Computed values

hybrid DFT (HSE06) run on Ag3SeO4F (P-43m, no. 215) finished: calculated smallest direct gap = 3.053 eV
DFT-PBEsol run on rock-salt PbTe (Fm-3m) finished: volume = 33.4 Å³ per atom [measured: volume = 33.61 Å³/atom (298 K, diffraction)]
r2SCAN+rVV10 run on HfMo4Se9Te (P3m1, no. 156) finished: density = 7.160 g/cm³, mean distance to the nearest neighbour = 2.581 Å, lattice constant a = 3.430 Å, mean distance from the Mo site to its 6 nearest neighbours = 2.558 Å
DD-RSH-CAM run on cesium potassium sodium carbide CsKNa2C4 (Pmm2, no. 25) finished: calculated band gap = 6.90 eV